According to HSE06, BeAg2PbO4 [No. 82] (remark: doubtful) has a calculated lowest direct band-gap energy E_dir of 0.813 eV. According to DD-PBE0, orthorhombic calcium hydride has a calculated lowest direct band-gap energy E_dir of 5.410 eV. At the HSE06 level, NaBiOTe [P4/nmm] shows a calculated lowest direct band-gap energy E_dir of 1.235 eV and a reciprocal of the direction-averaged inverse hole effective mass of 0.492 m₀. At the HSE06 level, RbMgBiBr6 [P312] (on the lattice of CsMgBiBr6) shows a calculated lowest direct band-gap energy E_dir of 4.464 eV. According to PBEsol, BeZnSe2 [No. 156] (ε_[0001] = -4.5%, uniaxial) has a calculated lowest direct band-gap energy E_dir of 2.412 eV. At the HSE06 level, GaSb (gallium antimonide) [No. 136] shows a calculated lowest direct band-gap energy E_dir of 0.766 eV. In the lab, GaSb (zinc-blende, F-43m) shows a band gap of 0.68 eV (direct). At the PBE0 level, ordered In0.2Ga0.4Al0.4N [No. 160] shows a calculated lowest direct band-gap energy E_dir of 2.856 eV. At the HSE06 level, ordered Sc0.5Ga0.125Al0.375N [No. 160] (in the unit cell of Sc4InAl3N8) shows a calculated lowest direct band-gap energy E_dir of 2.212 eV. According to PBEsol, ordered Ga0.5Al0.5BN2 [No. 160] (biaxial ε_∥ = -0.5%, (0001) plane) has a calculated lowest direct band-gap energy E_dir of 3.481 eV. At the PBE0 level, Mg2KGaS4 [I-42m] shows a calculated lowest direct band-gap energy E_dir of 4.509 eV. At the DD-RSH-CAM level, Lu2Sn2O7 [Fd-3m] shows a calculated lowest direct band-gap energy E_dir of 5.774 eV. According to RS-DDH, NaGaO2 [I-42d] (-1% biaxial strain in the (100) plane) has a calculated lowest direct band-gap energy E_dir of 5.998 eV. According to HSE06, ordered Sn0.5Ge0.5O2 [No. 47] (ε_[100] = +1.5%, uniaxial) has a calculated lowest direct band-gap energy E_dir of 2.677 eV, an energy relative to the unstrained structure of 2.689 meV atom⁻¹ and an applied uniaxial stress (σ > 0 for tension) of 5.305 GPa. At the PBE0 level, ordered In0.5Al2.5N2As [No. 146] (biaxial ε_∥ = +0.8%, (0001) plane) shows a calculated lowest direct band-gap energy E_dir of 3.056 eV. At the HSE06 level, Mg2ZnO3 [P4/nmm] (-1.5% uniaxial strain along [100]) shows a calculated lowest direct band-gap energy E_dir of 4.901 eV. According to HSE06, Mg3MoP4 [No. 31] (ε_[100] = -0.5%, uniaxial) has a calculated lowest direct band-gap energy E_dir of 1.435 eV, an energy relative to the unstrained structure of 0.078 meV atom⁻¹ and an applied uniaxial stress (σ > 0 for tension) of -0.223 GPa. According to HSE06, Pb4CdS5 [R-3m] has a calculated lowest direct band-gap energy E_dir of 0.974 eV. According to HISS, Rb2LaScS4 [No. 164] (in the unit cell of Rb2YScS4) has a calculated lowest direct band-gap energy E_dir of 3.619 eV. According to r2SCAN, Tl2LiIrCl6 [I4/m] has a calculated lowest direct band-gap energy E_dir of 1.901 eV. According to HSEsol, RbBaHgBi [No. 216] (in the unit cell of KBaHgBi) has a calculated lowest direct band-gap energy E_dir of 1.365 eV. At the r2SCAN level, Cs2RbScF6 [No. 225] (in the unit cell of Cs2RbAlF6) shows a calculated lowest direct band-gap energy E_dir of 8.227 eV. According to HISS, Zr2SnS2Se4 [No. 156] (ε_[11-20] = +2.4%, uniaxial) has a calculated lowest direct band-gap energy E_dir of 1.881 eV. According to r²SCAN+D3(BJ), ordered In0.5Ga0.5S0.75Se0.25 [No. 156] (at 4.5 gigapascals) has a calculated lowest direct band-gap energy E_dir of 1.497 eV. At the RS-DDH level, YScInN3 [Imm2] (-0.5% biaxial strain in the (001) plane) shows a calculated lowest direct band-gap energy E_dir of 2.390 eV. At the r²SCAN+SOC level, AgAu3Br3I [No. 8] shows a calculated lowest direct band-gap energy E_dir of 2.543 eV. According to HSE06, KTlS [P3m1] has a calculated lowest direct band-gap energy E_dir of 2.307 eV. According to r2SCAN, CsAuCdTe2 [No. 67] has a calculated lowest direct band-gap energy E_dir of 2.306 eV. According to DSH, SnTiO3 [No. 11] has a calculated lowest direct band-gap energy E_dir of 3.693 eV. According to N12-SX, GeSi2 [Imma] (at 2 GPa) has a calculated lowest direct band-gap energy E_dir of 1.671 eV. At the HISS level, Cu2ZnSnSe4 (CZTSe) [No. 121] (ε_[110] = -0.8%, uniaxial) shows a calculated lowest direct band-gap energy E_dir of 1.212 eV, an energy relative to the unstrained structure of 0.424 meV atom⁻¹ and an applied uniaxial stress (σ > 0 for tension) of -0.717 GPa. In the lab, unstrained Cu2ZnSnSe4 (tetragonal (kesterite or stannite), I-4) shows a band gap of 0.95 eV (300 K, spectroscopic ellipsometry). At the HSE06 level, BiAlO2S [P4mm] shows a calculated lowest direct band-gap energy E_dir of 3.997 eV and a reciprocal of the direction-averaged inverse hole effective mass of 0.547 m₀. According to B3PW91, Sb2TlO4F [C2/m] has a calculated lowest direct band-gap energy E_dir of 2.479 eV.